Simulation summary

In experiments on unstrained GdNi5 (P6/mmm), the volume is 13.76 Å³/atom (diffraction).
Task: estimate the PBEsol result for GdNi5 (P6/mmm) (+3% uniaxial strain along [11-20]).
Answer: volume per atom 13.3 Å^3/atom

When ZnTe (zincblende, F-43m) is measured, the density is 5.636 g/cm³.
Task: estimate the PBEsol result for zinc telluride (ZnTe) (Cmcm) (remark: doubtful).
Answer: ρ 6.998 g/cm³

Q: What does mBJ give for ScLaBiFeO6 (R3) (+2.4% biaxial strain parallel to (0001))?
A: The highest spin magnetic moment among all atomic sites is 4.104 μB.

Q: What does PET-MAD-S 1.6+D3(BJ) (machine-learned potential) give for lanthanum orthoniobate (LaNbO4) (I41/a) (+0.5% biaxial strain parallel to (001))?
A: The strain energy Es is 0.496 meV/atom and the mean in-plane stress σ∥ (positive = tensile) is 1.155 GPa.

Task: estimate the LDA result for MnP-type iron monoarsenide (Pnma) (at 10 GPa).
Answer: magnetization M 0.00 μB/atom

Task: estimate the PBEsol result for NiRu (P4/mmm).
Answer: ρ 11.13 g/cm³, average nearest-neighbor distance 2.558 Å, lattice parameter along the a axis 2.558 Å, cell parameter along the c axis 3.642 Å and Ru-site bond length averaged over the 12 nearest neighbours 2.564 Å

Q: What does PBE give for TiCoCu2 (Pmmm) (remark: doubtful: the average over energy may be far from the value at the Fermi level itself, and can even change the other way)?
A: The DOS within ~0.2 eV of EF is 0.616 states/eV per atom.

Q: What does PBEsol give for InAlGa2O6 (Cm)?
A: The volume per atom is 10.7 Å^3/atom.

Q: What does PBEsol give for YRu2P2 (I4/mmm)?
A: The ρ is 7.688 g/cm³, the average nearest-neighbor distance is 2.478 Å, the lattice parameter along the a axis is 4.008 Å, the cell parameter along the c axis is 9.494 Å and the Ru-site bond length averaged over the 4 nearest neighbours is 2.330 Å.

Measurements on unstrained MnS (α, Fm-3m) find an ordered moment of 5 μB (for Mn, low temperature, neutron diffraction).
Q: What does PBEsol give for manganese monosulfide (MnS) (R-3m) (-1.2% biaxial strain parallel to (0001))?
A: The highest spin magnetic moment among all atomic sites is 3.911 μB, the strain energy Es is 2.336 meV/atom and the mean in-plane stress σ∥ (positive = tensile) is -1.674 GPa.

Task: estimate the HSE03 result for a sheet of PbMnCl2I2.
Answer: highest spin magnetic moment among all atomic sites 4.550 μB

Task: estimate the PBE result for Ga3NAs2 (Imm2).
Answer: volume per atom 19.5 Å^3/atom

Q: What does PBE0@PBE give for a sheet of zirconium(IV) sulfide (ZrS2) (biaxial strain ε∥ = +1%)?
A: The calculated band gap is 2.90 eV.

Task: estimate the PBE result for Ca6PAsCl6 (P4/mmm).
Answer: hole effective mass (harmonic mean over directions) 0.436 m_0, G_VRH 26.08 GPa, aggregate Young's modulus Y (VRH) 63.97 GPa, C11 89.25 GPa and C12 13.85 GPa

Q: What does r²SCAN give for SrMnSbF (P4/nmm)?
A: The volume per atom is 22.2 Å^3/atom.

Task: estimate the LDA result for Ge2SeTe (P4/mmm) (at 1.5 GPa) (remark: without LO-TO splitting).
Answer: highest optical phonon frequency at Γ 112 cm-1

Task: estimate the PBEsol result for Ga8P3As5 (Amm2).
Answer: volume per atom 21.7 Å^3/atom

Task: estimate the PET-MAD-S 1.6 (machine-learned potential) result for ordered Hg0.8Zn0.2S (I-4m2).
Answer: softest optical mode frequency at q = 0 (negative if unstable) 19.76 cm-1

Q: What does LDA give for NbWS2Se2 (P-6m2) (at 2 GPa)?
A: The DOS within ~0.2 eV of EF is 0.495 states/eV per atom.

Q: What does rev-vdW-DF2 give for AlB3N4 (Pmm2) (at 1 GPa) (remark: doubtful)?
A: The hole effective mass (harmonic mean over directions) is 1.138 m_0.

Task: estimate the r²SCAN result for ZrTiWSi6 (P2) (-1.5% biaxial strain parallel to (001)).
Answer: lattice parameter along the a axis 4.704 Å, lattice constant b 6.490 Å, cell parameter along the c axis 4.788 Å, ρ 6.377 g/cm³, average nearest-neighbor distance 2.523 Å and min. W–1NN distance 2.547 Å

Task: estimate the r²SCAN result for ScBa2BiO6 (Fm-3m) (P4/mmm order with 100% unlike pairs) (remark: doubtful).
Answer: CBM effective mass 0.53 m_0

Q: What does PBE+D3(BJ) give for LiO8 (C2/m) (+1% biaxial strain parallel to (001))?
A: The volume per atom is 10.6 Å^3/atom.

Task: estimate the rSCAN result for nickel titanium (TiNi) (P4/nmm).
Answer: density of states at the Fermi level 1.076 states/eV per atom and mean Fermi speed 2.137 10⁵ m/s

Q: What does SCAN give for Ba2NbSnO6 (Fm-3m) (at 6 GPa)?
A: The DOS within ~0.2 eV of EF is 0.804 states/eV per atom.

Task: estimate the PET-OMat-S (machine-learned potential) result for FeCoPtNi (Pmm2) (-1.6% uniaxial strain along [010]).
Answer: volume per atom 12.4 Å^3/atom

Q: What does PBE give for ordered Si0.5Sn0.5 (R3m) (-1.5% biaxial strain parallel to (0001)) (remark: doubtful)?
A: The strain energy Es is 4.621 meV/atom.

Task: estimate the MACE-MPA-0 (machine-learned potential) result for Ba3Ru2O7 (I4/mmm).
Answer: C44 47.28 GPa, isotropic Poisson ratio (VRH) 0.316, longitudinal acoustic velocity (polycrystalline average) 5.084 km/s, polycrystalline transverse sound velocity 2.638 km/s and Debye temperature from elastic wave velocities 357.2 K

Task: estimate the PBE result for PbMg3S4 (R3m) (at 1.5 GPa).
Answer: calculated smallest direct gap 1.732 eV

Q: What does r²SCAN give for ordered Si1.5Ge0.5C (P3m1)?
A: The DOS within ~0.2 eV of EF is 0.184 states/eV per atom.

Q: What does PBE+D3 give for Sn3ZnO4 (Pmm2) (+3% biaxial strain parallel to (001))?
A: The volume per atom is 18.6 Å^3/atom.

Task: estimate the PBEsol result for ordered Hg1.5Zn1.5Ga (Amm2) (remark: doubtful).
Answer: DOS within ~0.2 eV of EF 0.369 states/eV per atom